crystal  symmetry  system  measured  method  remark  result
tetragonal AlZrCN  P4/mmm, No. 123  (001) plane strained biaxially by -1.5%  -  DFT (PBEsol)  -  lowest q = 0 optical phonon frequency ν_opt (minus sign if imaginary) -63.61 1/cm
hexagonal-diamond germanium  -  (10-10) plane strained biaxially by +1.2%  unstrained Ge (Fd-3m): volume = 22.63 Å³/atom (diffraction)  Tersoff (force field)  -  volume 23.0 Å^3/atom
rhombohedral Fe2Co4InSi  R-3m, No. 166  -  -  DFT (PBE)  -  volume 12.3 Å^3/atom
orthorhombic ZrPb2O  Cmmm, No. 65  -  -  DFT (PBEsol)  -  theoretical electronic band gap 0.00 eV
orthorhombic AuNi2  Immm, No. 71  -  -  MACE-MPA-0 (machine-learned potential)  -  bulk modulus B 158 GPa
CdSeO4  Cmcm  -  -  r2SCAN meta-GGA  -  volume 14.3 Å^3/atom
trigonal HfSeTe  P3m1, No. 156  -  -  rev-vdW-DF2  -  C33 40.62 GPa; C44 12.46 GPa; Poisson's ratio from the Hill-averaged bulk and shear moduli 0.225
chalcopyrite magnesium silicon nitride  I-42d, No. 122  uniaxially strained by +1.6% along [001], zero transverse strain  -  vdW-DF-cx  doubtful: it includes the strain energy of another functional's geometry  strain energy Es 1.692 meV per atom
cubic Ag2O  Pn-3m  +1.6% biaxial strain in the (110) plane  unstrained Ag2O (Pn-3m): band gap = 1.35 eV (approximate)  revPBE+D3(BJ)  doubtful: the gap is so narrow that the bands may be crossed or inverted  theoretical direct gap Eg,dir 0.035 eV
trigonal Pb2CGe  P3m1, No. 156  -  -  DFT (PBEsol)  -  ρ 8.439 g/cm^3; average distance from each atom to its closest neighbor 2.445 Å; length of lattice vector a 4.038 Å; c 13.90 Å; mean first-shell distance at the Pb site 2.479 Å
V3Ga2N  P4132  -  -  PET-OMat-S (machine-learned potential)  -  volume 12.0 Å^3/atom
monoclinic CdSnO3 (cadmium metastannate)  C2/m, No. 12  -  CdSnO3 (perovskite structure, Pnma): longitudinal speed of sound = 6.33 km/s (polycrystal), transverse speed of sound = 3.38 km/s (polycrystal)  SevenNet-l3i5 (machine-learned potential)  -  VRH shear modulus G 24.93 GPa; Young's modulus (Voigt–Reuss–Hill average) 68.92 GPa; Poisson's ratio from the Hill-averaged bulk and shear moduli 0.382; longitudinal sound speed in the polycrystalline material 4.529 km s⁻¹; isotropic aggregate VS 1.977 km s⁻¹; θD from the mean sound velocity 272.4 K
BeCd3S2Se2  P3m1  -  -  DFT (PBEsol)  -  C13 44.80 GPa; C33 123.4 GPa; C44 15.12 GPa; Poisson's ratio from the Hill-averaged bulk and shear moduli 0.363; longitudinal sound speed in the polycrystalline material 4.098 km s⁻¹; isotropic aggregate VS 1.901 km s⁻¹
Co6PtNi  P-6m2  +1.6% uniaxial strain along [0001]  -  DFT (PBEsol)  -  length of lattice vector a 5.013 Å; c 4.096 Å; ρ 11.31 g/cm^3; average distance from each atom to its closest neighbor 2.458 Å; shortest bond length from Pt to its first coordination sphere 2.506 Å; maximum distance from Pt to its first-shell neighbors 2.545 Å
trigonal InGaN2  P3m1, No. 156  -  -  PET-MAD-S 1.6 (machine-learned potential)  -  ΔHf -0.32 eV per atom
Y2ScInN4  R3m  -  -  HSE03  -  theoretical electronic band gap 1.62 eV
β-GaS  P63/mmc  started as P63/mmc  smallest direct gap = 2.83 eV (single crystal, 298 K, peak position, possibly excitonic, reflection peak)  DFT (PBE)  -  theoretical direct gap Eg,dir 1.665 eV
Pt3Pd5Si8  Cm  -  -  r2SCAN meta-GGA  -  DOS within ~0.4 eV of EF 0.244 states/eV per atom
PtCu2  C2/m  +2% biaxial strain in the (001) plane  -  MEAM (force field)  -  volume 13.2 Å^3/atom
trigonal V2Mo2SSe7  P3m1, No. 156  in the Nb2Mo2SSe7 lattice  -  rev-vdW-DF2  -  DOS within ~0.4 eV of EF 0.299 states/eV per atom; spin polarisation in the vicinity of the Fermi level -19.50 %; maximum site-projected spin moment 0.899 μB
rock-salt yttrium monoselenide  Fm-3m, No. 225  at 2 GPa  YSe (Fm-3m) at ambient pressure: volume = 23.76 Å³/atom (diffraction)  PW91  -  volume 23.4 Å^3/atom
FeSi-type ruthenium monosilicide  P2_13, No. 198  (001) plane strained biaxially by +1.2%  -  SevenNet-0 (machine-learned potential)  -  volume 13.0 Å^3/atom
GaAlPSb  Pmm2  -  -  DFT-LDA  -  VRH shear modulus G 40.61 GPa; Young's modulus (Voigt–Reuss–Hill average) 102.0 GPa; Poisson's ratio from the Hill-averaged bulk and shear moduli 0.256; calculated Vickers hardness (empirical relation) 6.132 GPa; longitudinal sound speed in the polycrystalline material 5.322 km s⁻¹
orthorhombic Fe3NiB2  Fmm2, No. 42  -  -  DFT (PBEsol)  -  ΔHf -0.34 eV per atom
orthorhombic AsSI (arsenic sulfoiodide)  Pnma, No. 62  (001) plane strained biaxially by -1%  -  PBE0@PBE  -  theoretical direct gap Eg,dir 2.968 eV
monoclinic Ti3CN2  C2/m, No. 12  ordered variant in C2/m  -  DFT (PBEsol)  -  volume 9.5 Å^3/atom
Pb2ZrSnO6  R3m  -  -  MACE-MPA-0+D3(BJ) (machine-learned potential)  -  volume 14.5 Å^3/atom
hexagonal Hf3Si3N8  P-6, No. 174  -  -  DFT (PBE)  -  ρ 6.323 g/cm^3; average distance from each atom to its closest neighbor 1.838 Å; length of lattice vector a 8.370 Å; c 3.167 Å; average nearest-neighbor distance at the 4-coordinate Hf site 2.030 Å
orthorhombic Pb3Ge5  Pmm2, No. 25  in the Sn3Ge5 lattice  -  DFT-LDA  -  theoretical electronic band gap 0.00 eV
trigonal HfSnSe4  P-3m1, No. 164  -  -  DFT-LDA  -  volume 24.3 Å^3/atom
spinel LiTi2S4  -  -  -  GFN1-xTB (tight binding)  -  volume 16.9 Å^3/atom
wurtzite aluminum antimonide  P6_3mc, No. 186  (0001) plane strained biaxially by +1.2%  unstrained AlSb (zincblende, F-43m): static permittivity = 11  DFT (PBE)  doubtful  ε(0) 13.4